Computed values

3R-molybdenum disulphide (R3m), +2.4% uniaxial strain parallel to [11-20] by HSE06 -> theoretical smallest direct gap 2.120 eV
NaLaHf2O6 (P4/mmm), lattice parameters set to NaLaTi2O6 values by PBEsol+U -> theoretical smallest direct gap 3.637 eV
GaAlAs2 (P-4m2) by PBE -> theoretical smallest direct gap 1.167 eV
VFe2Al (Fm-3m) by HSEsol -> theoretical smallest direct gap 1.341 eV
InGaAlN3 (P3m1), -0.75% biaxial strain in the (0001) plane by HSE06@PBE -> theoretical smallest direct gap 1.830 eV
ZrHf2SSe5 (P3m1), +0.5% uniaxial strain parallel to [0001] by HSE06@PBE -> theoretical smallest direct gap 2.155 eV
Ge3N4 (P31c), -2.4% biaxial strain in the (0001) plane, other dimensions held by PBEsol -> theoretical smallest direct gap 2.670 eV
BaSr2Sn3O9 (P-3m1) by HSE06 -> theoretical smallest direct gap 2.699 eV
Pb3ZrTi2O9 (Pmm2), +0.75% uniaxial strain along [100] by PBEsol -> theoretical smallest direct gap 2.263 eV
Sr2CaHf3O9 (P4/mmm), at 4.5 GPa by PBEsol -> theoretical smallest direct gap 3.962 eV
WMo3O12 (Pm), +2% biaxial strain in the (001) plane by HSE06@PBE -> theoretical smallest direct gap 4.192 eV
germanium diselenide (GeSe2), 2D sheet by HSE06 -> theoretical smallest direct gap 1.136 eV
barium oxide (BaO) (P4/nmm), lattice parameters set to PbO values by rev-vdW-DF2 -> theoretical smallest direct gap 2.275 eV [experiment: unstrained BaO (NaCl type, Fm-3m): smallest direct gap = 3.98 eV (single crystal, 2 K, direct gap at X point)]
InGa4As2Sb3 (I-4m2), +1.6% biaxial strain in the (001) plane by r2SCAN (remark: doubtful: the gap is so narrow that the bands may be crossed or inverted) -> theoretical smallest direct gap 0.099 eV
MgZnO2 (P3m1), ε_biax = +0.5% in the (0001) plane by HSE06@PBE -> theoretical smallest direct gap 3.454 eV [experiment: MgZnO2 (alloy, P63mc): band gap = 4.5 eV (film)]
GeBi2SeTe3, 2D sheet by HSE06 -> theoretical smallest direct gap 1.298 eV
In5S5Cl (P2_1/m), +2.25% (001) biaxial strain, out-of-plane dimension fixed by HSE06@PBE -> theoretical smallest direct gap 2.087 eV
InAl3N4 (Cm), +0.5% uniaxial strain parallel to [001] by HSE06@PBE -> theoretical smallest direct gap 3.459 eV
ruthenium tetroxide (RuO4) (C2/c), ε_biax = +0.75% in the (100) plane by HSEsol -> theoretical smallest direct gap 3.580 eV
SrAl2ZrO6 (R32) by B3LYP -> theoretical smallest direct gap 5.401 eV
SnGeSi14 (P-42m) by PBE0@PBE -> theoretical smallest direct gap 1.453 eV
BiSbSeTe2, sheet, -3% biaxial strain in its plane by PBE0@PBE -> theoretical smallest direct gap 2.099 eV
GeSi3O8 (C2), ε_biax = +2.4% in the (001) plane by HSE06@PBE -> theoretical smallest direct gap 6.750 eV
Sc2AlN3 (P-3m1) by PBE+SOC -> theoretical smallest direct gap 1.847 eV